According to PBEsol, B₇P₂Bi₃Sb₂ [R3m, #160] (at 7.5 gigapascals) (remark: without LO-TO splitting) has a top zone-centre optical mode of 796 cm⁻¹.

According to r2SCAN, KLaBaF6 [P3] (remark: doubtful; without LO-TO splitting) has a top zone-centre optical mode of 392 cm⁻¹.

According to r2SCAN, Hf₂Sn [Cmmm, #65] ((100) plane strained biaxially by +1%) (remark: without LO-TO splitting) has a top zone-centre optical mode of 174 cm⁻¹.

According to r2SCAN, Ca₄YScS₆ [C2/m, #12] (with the lattice vectors of Ca₄YScSe₆) (remark: without LO-TO splitting) has a top zone-centre optical mode of 247 cm⁻¹.

According to MACE-MPA-0 (machine-learned potential), CaLaPdZn [F4̄3m, #216] (remark: without LO-TO splitting) has a top zone-centre optical mode of 147 cm⁻¹.

According to HSE06, Heusler NbCo₂Sn (remark: without LO-TO splitting) has a top zone-centre optical mode of 214 cm⁻¹.

According to HSE06, Fe₇Ga [I4/mmm, #139] (remark: without LO-TO splitting) has a top zone-centre optical mode of 290 cm⁻¹.

According to r2SCAN, MgSc₂Sn [P4/mmm, #123] (remark: without LO-TO splitting) has a top zone-centre optical mode of 276 cm⁻¹.

According to SevenNet-0 (machine-learned potential), Sc₃Se₂S [Immm, #71] (under uniaxial strain of +2% in the [001] direction, other dimensions fixed) (remark: without LO-TO splitting) has a top zone-centre optical mode of 248 cm⁻¹.

According to r2SCAN+D3(BJ), BiGaTeO₆ [P312, #149] (remark: without LO-TO splitting) has a top zone-centre optical mode of 711 cm⁻¹.

At the vdW-DF2 level, LuCuOTe [P4/nmm] (remark: without LO-TO splitting) shows a top zone-centre optical mode of 482 cm⁻¹.

According to PET-MAD-S 1.6 (machine-learned potential), zinc-blende InSb [F4̄3m, #216] (remark: without LO-TO splitting) has a top zone-centre optical mode of 176 cm⁻¹. As measured, InSb (F-43m) has a highest zone-centre phonon of 184.8 cm⁻¹.

At the LDA level, CsMg₄PAs₂ [P4/mmm, #123] (at 3 gigapascals) (remark: without LO-TO splitting) shows a top zone-centre optical mode of 339 cm⁻¹.

According to PBEsol, TaNi₂Pb [Fm3̄m, #225] (remark: without LO-TO splitting) has a top zone-centre optical mode of 158 cm⁻¹.

At the CHGNet 0.3.0 (machine-learned potential) level, Ti₃Co [Immm, #71] (under +3% shear between [100] and [001]) (remark: without LO-TO splitting) shows a top zone-centre optical mode of 216 cm⁻¹.

According to HSE06, Li₂CaThTe₄ [P2/m, #10] (remark: without LO-TO splitting) has a top zone-centre optical mode of 233 cm⁻¹.

At the r2SCAN level, MgLa₃Y₂ [P4/mmm, #123] (uniaxial strain ε = -0.75% along [110]) (remark: doubtful: it relaxed to a cell whose proportions differ from the given one's by over 8%; without LO-TO splitting) shows a top zone-centre optical mode of 202 cm⁻¹.

At the SevenNet-l3i5 (machine-learned potential) level, ScTaGa [P4/nmm, #129] (remark: without LO-TO splitting) shows a top zone-centre optical mode of 217 cm⁻¹.

According to r2SCAN+D3(BJ), AsPO2F6 [P-1] (at 4 GPa) (remark: without LO-TO splitting) has a top zone-centre optical mode of 1209 cm⁻¹.

At the r2SCAN level, BaSrSb [P4/nmm, #129] (remark: without LO-TO splitting) shows a top zone-centre optical mode of 134 cm⁻¹.

At the r2SCAN level, Sc4In3N7 [R-3m] (remark: without LO-TO splitting) shows a top zone-centre optical mode of 650 cm⁻¹.

At the HSE06 level, Ta₄CuAu₂ [Cmmm, #65] (remark: without LO-TO splitting) shows a top zone-centre optical mode of 279 cm⁻¹.

At the r2SCAN level, Sr₂IrRhIn₄ [Amm2, #38] (remark: without LO-TO splitting) shows a top zone-centre optical mode of 159 cm⁻¹.

At the PBEsol level, In₄NPAs₂ [R3m, #160] (uniaxial strain ε = -1% along [11̄00]) (remark: without LO-TO splitting) shows a top zone-centre optical mode of 494 cm⁻¹.

At the rVV10 level, Ca₂GeI₆ [R3̄m, #166] (remark: without LO-TO splitting) shows a top zone-centre optical mode of 229 cm⁻¹.

According to PBEsol, Si₂CN₄ [Aea2, #41] (under +0.75% shear between [001] and [100]) (remark: without LO-TO splitting) has a top zone-centre optical mode of 2307 cm⁻¹.

According to r2SCAN+rVV10, CrGa₂S₄ [P3̄m1, #164] (+1.5% equibiaxial strain in (0001), other strain components zero) (remark: without LO-TO splitting) has a top zone-centre optical mode of 377 cm⁻¹.

At the r2SCAN level, MgZnS₂ [I4̄2d, #122] (uniaxial strain ε = +1% along [110]) (remark: without LO-TO splitting) shows a top zone-centre optical mode of 353 cm⁻¹.

At the r2SCAN level, A15 Nb₃Pt [Pm3̄n, #223] (remark: without LO-TO splitting) shows a top zone-centre optical mode of 258 cm⁻¹.

According to PET-OMat-S (machine-learned potential), NbNi₂ [Fd3̄m, #227] (remark: without LO-TO splitting) has a top zone-centre optical mode of 378 cm⁻¹.

At the r2SCAN level, Ti₂RhPtGa₂ [P6̄m2, #187] ((0001) plane strained biaxially by +1.6%) (remark: without LO-TO splitting) shows a top zone-centre optical mode of 303 cm⁻¹.

According to PBEsol, MgZn₇O₈ [P3m1, #156] ((0001) plane strained biaxially by -1.5%) (remark: without LO-TO splitting) has a top zone-centre optical mode of 558 cm⁻¹.